First-principles data

Crystal; Symmetry; Case; expt.; Theory; Cell volume per atom [Å³ per atom]
magnesium oxide; R3m; -; MgO (Fm-3m): volume 9.34 Å³/atom (diffraction); DFT-PBEsol; 11.9
Sc₃SeO₂; Immm; -; -; DFT (r2SCAN); 14.3
Heusler HfCo₂Ga; -; -; -; DFT (r2SCAN); 13.4
aluminum nitride; Fm-3m; -2.4% biaxial strain in the (001) plane; unstrained AlN (P63mc): volume 10.43 Å³/atom (diffraction); AM05; 8.0
B2 CoFe; Pm-3m; -; volume 11.66 Å³/atom (diffraction); SCAN; 11.2
CuZnInSe₃; Cm; -; -; hybrid DFT (HSE06); 24.3
YBi₃O₄Se₂; Amm2; -; -; r2SCAN+rVV10; 18.0
FrNa₂AsSe₄; I-42m; -; -; DFT (LDA); 30.4
InGaPSb; P2₁/m; -; -; PET-MAD-S 1.6 (machine-learned potential); 23.2
InAlB2N4; Pm; -; -; DFT-PBEsol; 9.0
Ga₂Sb₄N₃As₃; Pmm2; -; -; DFT (r2SCAN); 20.3
Ca₂PtSe; R-3m; -; -; DFT-PBEsol; 24.5
Cd₂GeSiAs₄; I-4; at 1.5 GPa; -; PET-OMAD-S (machine-learned potential); 23.8
Ti₃CoIr₂Al₆; Cmmm; at 15 GPa; -; DFT-PBEsol; 13.2
TaNi₂Cu; Pmmm; -; -; DFT-PBEsol; 12.4
ferric oxide; R-3c; -; volume 10.06 Å³/atom (diffraction); vdW-DF2; 9.4